SevenNet-l3i5 (machine-learned potential) run on hexagonal Ba-Ag-Sn compound BaAg₂Sn₃ (space group P6/mmm, #191) finished: bulk modulus = 48 GPa
GAM run on rhombohedral MnBiO (manganese bismuth oxide) (space group R3̄m, #166) (remark: doubtful: it includes the strain energy of another functional's geometry) finished: formation energy = -0.76 eV per atom
PET-MAD-S 1.6 (machine-learned potential) run on rhombohedral CsICl₆ (space group R3̄, #148) finished: elastic constant C44 = 4.98 GPa, Poisson's ratio (Hill average) = 0.255, longitudinal speed of sound in a polycrystal = 2.354 km/s, transverse speed of sound in a polycrystal = 1.349 km/s, elastic Debye temperature = 140.3 K
SCAN+rVV10 run on rhombohedral NiSnCl₆ (nickel tin chloride) (space group R3̄, #148) finished: largest spin moment on one atom = 1.607 μB
OFR2 run on Ta7Ni (space group Pm-3) finished: density of states within about 0.2 eV of the Fermi level = 1.215 states/eV per atom
PET-MAD-S 1.6 (machine-learned potential) run on monoclinic KRb₅Ag₂Br₄ (potassium rubidium silver bromide) (space group C2/m, #12) finished: volume = 42.3 Å³ per atom
r2SCAN meta-GGA run on monoclinic InAl₄BN₆ (space group Cm, #8) finished: density = 4.189 g/cm³, mean distance to the nearest neighbour = 1.797 Å, lattice constant a = 16.01 Å, lattice constant b = 3.111 Å, lattice constant c = 5.351 Å, β of the conventional cell = 109.1 °
GGA-PBEsol run on FePt2Pd (space group Pmmm), on the lattice of FePt2Ni (remark: doubtful) finished: magnetocrystalline anisotropy (positive for an easy axis) = -0.321 meV/atom, magnetocrystalline anisotropy per volume (positive for an easy axis) = -3.920 MJ/m³
vdW-DF3-opt1 run on HfZrAg4 (space group Immm) (remark: doubtful: it includes the strain energy of another functional's geometry) finished: formation energy = -0.09 eV per atom
r²SCAN+SOC run on B2 CoGa (space group Pm3̄m, #221), P = 10 GPa finished: volume = 11.0 Å³ per atom; vs experiment: CoGa (Pm-3m) at ambient pressure: volume 11.92 Å³/atom (diffraction)
AM05 run on tetragonal Sc-Pd-Ga compound Sc₅PdGa₄ (space group P4/mmm, #123) (remark: doubtful: it includes the strain energy of another functional's geometry) finished: formation energy = -0.69 eV per atom
LAK run on hexagonal Sc₄GaC₂Pb (space group P6̄m2, #187) finished: calculated band gap = 0.00 eV
GGA-PBEsol run on orthorhombic Mn-Fe-Al compound MnFe₁₄Al (space group Cmmm, #65), uniaxial strain ε = +0.5% along [001] finished: longest distance from Al to its first shell of neighbours = 2.791 Å, mean transverse strain = -0.134 %
r²SCAN+D3(BJ) run on triclinic C₁₀H₆S₂ (space group P1̄, #2), P = 3 GPa (remark: without LO-TO splitting) finished: highest zone-center phonon = 3281 cm⁻¹
OFR2 run on CaH2 (space group Fm-3m) finished: onset of strong absorption (10 per μm) = 3.589 eV, reflectance at 589 nm = 12.47 %, refractive index at 589 nm = 2.092, extinction coefficient at 589 nm = 0.000, refractive index at 193 nm = 1.675, extinction coefficient at 193 nm = 0.700
SevenNet-0 (machine-learned potential) run on V2MnIr9 (space group P4/mmm) (remark: not the ground state) finished: elastic constant C44 = 111.1 GPa, Poisson's ratio (Hill average) = 0.353, longitudinal speed of sound in a polycrystal = 4.403 km/s, transverse speed of sound in a polycrystal = 2.099 km/s, elastic Debye temperature = 291.2 K
GGA-PBEsol run on orthorhombic Li₉BiSb₂ (lithium bismuth antimonide) (space group Immm, #71) (remark: doubtful) finished: electron effective mass = 0.36 electron masses
optB86b-vdW run on monoclinic Ni-Zn compound Ni₇Zn₃ (space group C2/m, #12), opposite spins on successive (010) layers (remark: doubtful: a label or description may not fit the structure that was computed) finished: density of states within about 0.4 eV of the Fermi level = 1.121 states/eV per atom, largest spin moment on one atom = 0.252 μB
GGA-PBEsol run on orthorhombic Zr-Rh compound ZrRh (space group Cmmm, #65) finished: density of states within about 0.2 eV of the Fermi level = 0.917 states/eV per atom, mean Fermi velocity = 4.632 10⁵ m/s
r2SCAN meta-GGA run on tetragonal Nb-Co-Al compound NbCo₄Al₃ (space group I4/mmm, #139) finished: calculated band gap = 0.00 eV
PET-OMAD-S (machine-learned potential) run on trigonal Cd₂HgSSe₂ (space group P3̄m1, #164) finished: formation energy = -0.36 eV per atom
r2SCAN meta-GGA run on orthorhombic In₂SnSe (indium tin selenide) (space group Pmn2₁, #31) finished: volume = 33.2 Å³ per atom
r2SCAN meta-GGA run on cubic Ag-Cu-Sn compound Ag₂CuSn (space group Fm3̄m, #225), P = 4 GPa finished: density of states within about 0.2 eV of the Fermi level = 0.215 states/eV per atom, mean Fermi velocity = 12.40 10⁵ m/s
GGA-PBEsol run on tetragonal Na₂ScH₅ (sodium scandium hydride) (space group P4/mmm, #123) finished: lowest optical phonon at the zone centre (negative if imaginary) = -517.5 cm⁻¹